DFT results

According to PBEsol+D3(BJ), cubic CuPSr (space group F-43m, #216) has an atomic volume of 21.4 A^3/atom.
At the PET-OMat-S (machine-learned potential) level, monoclinic SiZn (space group P2₁/m, #11) shows an atomic volume of 18.4 A^3/atom.
According to r2SCAN+rVV10, beta-lead dioxide (-0.75% uniaxial strain along [100]) (remark: doubtful: the cells may differ in a second way, such as a distortion that only some of them made, so their differences needn't come from the stated change) has an atomic volume of 14.1 A^3/atom. In experiments on unstrained PbO2 (P42/mnm), the volume is 13.88 Å³/atom (diffraction).
At the EAM (force field) level, orthorhombic NiPt₅ (space group Amm2, #38) shows an atomic volume of 14.4 A^3/atom.
According to DFT-HSE06, tetragonal In₃Ru (space group P4₂/mnm, #136) (-1% biaxial strain in the (110) plane) has an atomic volume of 22.0 A^3/atom.
At the DFT-PBEsol level, tetragonal BrF₄Li (space group I-4, #82) shows an atomic volume of 16.2 A^3/atom.
At the SCAN+rVV10 level, rhombohedral In₂Se₄Sn (space group R-3m, #166) shows an atomic volume of 25.9 A^3/atom.
According to HSE12s, tetragonal ordered TaW₀.₅Mo₀.₅ (space group P4/mmm, #123) has an atomic volume of 16.6 A^3/atom.
According to DFT-PBEsol, cubic Cu₃Mo (space group Fm-3m, #225) has an atomic volume of 12.4 A^3/atom.
At the DFT-r2SCAN level, trigonal As₅B₆N (space group P31m, #157) shows an atomic volume of 12.2 A^3/atom.
At the vdW-DF2 level, cubic BaSiSr (space group F-43m, #216) shows an atomic volume of 42.0 A^3/atom.
According to DFT-PBEsol, rhombohedral Ba₂LaO₆Ru (space group R-3, #148) (-2% uniaxial strain along [11-20]) (remark: not the ground state) has an atomic volume of 15.3 A^3/atom. Experiment gives unstrained Ba2LaO6Ru (P-1) a volume of 15.59 Å³/atom (diffraction).
At the DFT-r2SCAN level, hexagonal AlRhRu₄ (space group P-6m2, #187) shows an atomic volume of 13.6 A^3/atom.
At the SevenNet-l3i5 (machine-learned potential) level, scheelite-type calcium tungstate (-3% uniaxial strain along [001]) shows an atomic volume of 13.4 A^3/atom. Experimentally, unstrained CaWO4 (I41/a) has a volume of 13.03 Å³/atom (diffraction).
According to DFT (LDA), cubic NiPt₃Si₈ (space group Pm-3m, #221) has an atomic volume of 15.0 A^3/atom.
According to MACE-MPA-0 (machine-learned potential), orthorhombic Al₃Au₂HfNiTi₂ (space group Amm2, #38) has an atomic volume of 16.6 A^3/atom.
According to DFT-HSE06, cubic Co₄Ge₄NbTa₃ (space group P-43m, #215) (+1% uniaxial strain along [110]) has an atomic volume of 15.1 A^3/atom.
At the DFT-HSE06 level, tetragonal K₂Na₂SeTe (space group P4mm, #99) shows an atomic volume of 32.1 A^3/atom.
At the DFT-r2SCAN level, tetragonal AlGa₅Ni₂Ru₄ (space group I4mm, #107) shows an atomic volume of 13.0 A^3/atom.
At the PET-MAD-S 1.6 (machine-learned potential) level, Sr2PtPd3 (space group R-3m) (-0.8% biaxial strain in the (10-10) plane) shows an atomic volume of 20.0 A^3/atom.
According to r2SCAN+SOC, SrAgSn (space group P63/mmc) (remark: doubtful: it relaxed to a cell whose proportions differ from the given one's by over 8%) has an atomic volume of 28.8 A^3/atom.
At the HSE03 level, tetragonal ordered CdS₀.₅Se₀.₅ (space group I4₁/amd, #141) (at 2 GPa) shows an atomic volume of 21.1 A^3/atom.
At the vdW-DF3-opt1 level, tetragonal Al₂NiPt (space group I-4m2, #119) shows an atomic volume of 13.2 A^3/atom.
At the BLYP level, tetragonal Mo₇V (space group P4/mmm, #123) shows an atomic volume of 16.1 A^3/atom.
At the r2SCAN+SOC level, Ba2ZnWO6 (space group Fm-3m) (+3.6% biaxial strain in the (110) plane) shows an atomic volume of 14.1 A^3/atom. Measurements on unstrained Ba2ZnWO6 (Fm-3m) find a volume of 13.37 Å³/atom (diffraction).
At the r2SCAN+rVV10 level, CaPt2BP (space group I4mm) shows an atomic volume of 14.7 A^3/atom.
According to AM05, orthorhombic Cr₄N (space group Cmmm, #65) (at 7.5 GPa) has an atomic volume of 9.9 A^3/atom.
At the DFT-HSE06 level, rhombohedral Cu₃Mg₂Zn (space group R-3m, #166) shows an atomic volume of 15.0 A^3/atom.
At the DFT-HSE06 level, monoclinic AsSbSr₂Zn (space group P2₁/m, #11) shows an atomic volume of 31.5 A^3/atom.
At the EAM (force field) level, rhombohedral Ta₂W₃ (space group R-3m, #166) shows an atomic volume of 16.6 A^3/atom.
At the rSCAN level, hexagonal InPd (space group P6₃/mmc, #194) shows an atomic volume of 20.3 A^3/atom.
At the DFT-PBEsol level, monoclinic F₅SrTi (space group C2/c, #15) (at 6 GPa) shows an atomic volume of 12.5 A^3/atom.